[HSE06] monoclinic rubidium gold copper telluride (Rb₂AuCuTe₂) (space group C2/m, no. 12): a = 16.34 Å, b = 5.448 Å, cell length c = 5.456 Å, density ρ = 4.696 g/cc, mean NN distance = 2.918 Å, angle between the a and c axes of the conventional cell = 90.11 °
[SOGGA] tetragonal V-Cr compound V₅Cr₄ (space group I4/mmm, no. 139): electronic density of states near the Fermi level (within about 0.2 eV) = 0.986 states/eV per atom
[PBEsol] CsScH2P2O8 (space group P21/c), +3% uniaxial strain along [100]: total energy per atom referenced to zero strain = 3.002 meV atom⁻¹, uniaxial normal stress (compression negative) = 2.573 GPa
[r2SCAN] tetragonal La-Cr-Rh compound LaCrRh₆ (space group P4/mmm, no. 123): electronic density of states near the Fermi level (within about 0.2 eV) = 0.905 states/eV per atom, Hill shear modulus = 79.19 GPa, E_VRH = 207.9 GPa, second-order elastic constant C11 = 295.1 GPa, second-order elastic constant C12 = 153.9 GPa, second-order elastic constant C13 = 134.0 GPa
[SevenNet-0 (machine-learned potential)] orthorhombic scandium tantalum vanadium oxide (Sc₂TaVO₈) (space group Amm2, no. 38) (remark: without LO-TO splitting): highest-frequency Γ mode without LO–TO splitting = 887 1/cm
[HSE06] cubic PbSrAsSbO₆ (space group F4̄3m, no. 216): me* = 0.26 m_0
[HSE06+D3] monoclinic V₂Se₃SH₂ (space group Cm, no. 8): calculated energy band gap = 1.58 eV
[rVV10] C6H18Br2N2Pd (space group C2/m): volume per atom = 10.2 Å³/atom
[MACE-MPA-0 (machine-learned potential)] rhombohedral barium copper germanide (BaCuGe₂) (space group R3̄m, no. 166): volume per atom = 23.6 Å³/atom
[HSE06] Sr3Ru2O7 (space group I4/mmm), -2% biaxial strain in the (110) plane: electronic density of states near the Fermi level (within about 0.4 eV) = 0.155 states/eV per atom, spin polarisation of the electronic states near the Fermi level = -95.79 %, maximum local spin moment = 1.245 μ_B
[r2SCAN] GeBi2Te4 (space group I-4m2): volume per atom = 33.6 Å³/atom [lab value: GeBi2Te4 (R-3m): volume 29.61 Å³/atom (diffraction)]
[r2SCAN] orthorhombic lead hafnium sulfide (Pb₂HfS₄) (space group Pbam, no. 55): Hill shear modulus = 17.91 GPa, E_VRH = 44.89 GPa, ν_VRH = 0.254, speed of sound (longitudinal, polycrystalline) = 2.826 km s⁻¹, polycrystalline transverse sound velocity = 1.624 km s⁻¹
[MACE-MPA-0 (machine-learned potential)] Ca2ZnO3 (space group P-3m1): Hill shear modulus = 39.81 GPa, E_VRH = 107.8 GPa, second-order elastic constant C11 = 190.2 GPa, second-order elastic constant C12 = 102.9 GPa, second-order elastic constant C13 = 71.06 GPa, second-order elastic constant C33 = 242.2 GPa
[SevenNet-0 (machine-learned potential)] orthorhombic Fe-Co-Ni compound FeCo₄Ni₃ (space group Pmm2, no. 25): Hill shear modulus = 66.67 GPa, E_VRH = 173.9 GPa, ν_VRH = 0.304, speed of sound (longitudinal, polycrystalline) = 5.136 km s⁻¹, polycrystalline transverse sound velocity = 2.723 km s⁻¹, Debye temperature derived from elastic moduli = 409.9 K
[HSE06] tetragonal La (lanthanum metal) (space group I4/mmm, no. 139): calculated energy band gap = 0.00 eV [lab value: La (Fm-3m): band gap 0 eV (a metal, no gap)]
[rev-vdW-DF2] trigonal zirconium tin sulfide (ZrSn₂S₆) (space group P3̄m1, no. 164): Hill shear modulus = 23.14 GPa, E_VRH = 57.03 GPa, second-order elastic constant C11 = 126.5 GPa, second-order elastic constant C12 = 30.53 GPa, second-order elastic constant C13 = 11.78 GPa